Ti4NbVSi4 [P4/m]; AM05; enthalpy of formation -0.82 eV atom⁻¹
V5S4 [I4/m]; PBEsol; wavenumber of the lowest-lying optical phonon at the Brillouin zone centre (negative if imaginary) 189.8 1/cm
C1 Ge3 Si6 [No. 8], uniaxial [001] strain of +1.5%; GFN1-xTB (tight binding); calculated electronic band gap 0.25 eV
S4 Se2 Sn2 Ti1 [No. 164]; vdW-DF3-opt1 (remark: doubtful: the gap is so narrow that the bands may be inverted); effective mass of electrons 0.75 m_e
ordered Ti3RuZn0.5Cd1.5 [No. 107]; MACE-MPA-0 (machine-learned potential) (remark: doubtful: it relaxed to a cell whose proportions differ from the given one's by over 8%); enthalpy of formation -0.21 eV atom⁻¹
In8 Mg1 [No. 139]; r²SCAN (remark: without LO-TO splitting); highest-frequency Γ mode without LO–TO splitting 154 1/cm
Cd1 Mg1 Te7 Zn5 [No. 160]; r2SCAN+D3(BJ); enthalpy of formation -0.59 eV atom⁻¹
TiMoSi2C4 [P3m1]; vdW-DF2; volume per atom 12.4 Å3/atom
Mo1 Ni1 Pt1 Ti1 [No. 47], in the VMoPtNi lattice; TM; mean density of states in a window of roughly ±0.2 eV centred on EF 0.713 states/eV per atom; mean magnitude of the group velocity on the Fermi surface 4.027 10⁵ m/s; maximum atom-resolved spin moment 0.002 Bohr magnetons
ordered MgS0.5Te0.5 [No. 160]; PBEsol; enthalpy of formation -1.06 eV atom⁻¹
O6 Sb1 Sc1 Sr2 [No. 87], ε_biax = +1.6% in the (110) plane; MACE-MPA-0 (machine-learned potential); volume per atom 13.7 Å3/atom
ordered SnS0.5Se1.5 [No. 5]; PBEsol (remark: doubtful); average high-frequency dielectric constant 7.747; static refractive index n(0) averaged over directions 2.783
S2 Sc2 Se1 [No. 166]; r2SCAN+D3(BJ); enthalpy of formation -2.13 eV atom⁻¹
ScS [P63/mmc]; PBEsol; mean density of states in a window of roughly ±0.4 eV centred on EF 0.616 states/eV per atom
Au4 Hf1 [No. 87]; r²SCAN (remark: without LO-TO splitting); highest-frequency Γ mode without LO–TO splitting 137 1/cm
Mn1 Nb2 [No. 139]; HSE06; volume per atom 15.5 Å3/atom
Mg2 Pd3 Sn1 [No. 164]; OFR2; mean density of states in a window of roughly ±0.2 eV centred on EF 0.347 states/eV per atom
ordered Na0.25Li1.75O [No. 44]; HISS; orientationally averaged effective hole mass (harmonic average) 1.709 m_e; frequency of the highest optical mode at Γ in the computed cell 694.0 1/cm
Ba1 N8 O1 Si6 [No. 44], ε_biax = -1.2% in the (001) plane; PBEsol (remark: without LO-TO splitting); highest-frequency Γ mode without LO–TO splitting 1152 1/cm
Ge1 Mg1 Rb2 Te4 [No. 121], +1.6% biaxial strain in (100), no Poisson relaxation; HLE17; calculated electronic band gap 1.32 eV
calcite calcium carbonate [No. 167]; LDA; volume per atom 11.6 Å3/atom [expt.: volume = 12.27 Å³/atom (diffraction)]
CoCuAl2 [P4/mmm]; PBEsol+SOC; mean density of states in a window of roughly ±0.2 eV centred on EF 0.524 states/eV per atom
K4 Sb2 Zn1 [No. 166], ε_biax = -2% in the (10-10) plane; PBEsol; calculated minimum direct energy gap 1.027 eV
ordered TiRhAs0.5P0.5 [No. 115]; PBEsol (remark: without LO-TO splitting); highest-frequency Γ mode without LO–TO splitting 327 1/cm
WV2Si6 [C222]; HSE06 (remark: doubtful: it includes the strain energy of another functional's geometry); enthalpy of formation -0.47 eV atom⁻¹
Hf1 N2 S1 Ti1 [No. 107]; r²SCAN (remark: without LO-TO splitting); highest-frequency Γ mode without LO–TO splitting 676 1/cm
Al2 Cu1 Sc1 [No. 123]; HSE06; enthalpy of formation -0.38 eV atom⁻¹
NaLi3H4Se4 [C2]; PBEsol+D3 (remark: doubtful: it includes the strain energy of another functional's geometry); enthalpy of mixing ΔH_mix from the Cc end members LiHSe and NaHSe -1.038 meV per atom
ordered Zr0.5Ti0.5O2 [No. 26]; HSE06; calculated minimum direct energy gap 4.660 eV [expt.: Zr0.5Ti0.5O2 (alloy, Pbcn): band gap = 3.65 eV (diffuse reflectance at room temperature)]
ordered Ga0.5Al1.5PBi [No. 160], ε_biax = -0.75% in the (0001) plane; r²SCAN; energy relative to the unstrained structure 1.212 meV per atom; mean in-plane stress σ∥ (positive = tensile) -1.009 GPa
wurtzite InN [P63mc], +3% shear strain between [1-100] and [0001]; vdW-DF3-opt1; wavenumber of the lowest-lying optical phonon at the Brillouin zone centre (negative if imaginary) 82.53 1/cm
CsOsF6 [R-3], +3% uniaxial strain along [1-100]; PBEsol; wavenumber of the lowest-lying optical phonon at the Brillouin zone centre (negative if imaginary) 36.89 1/cm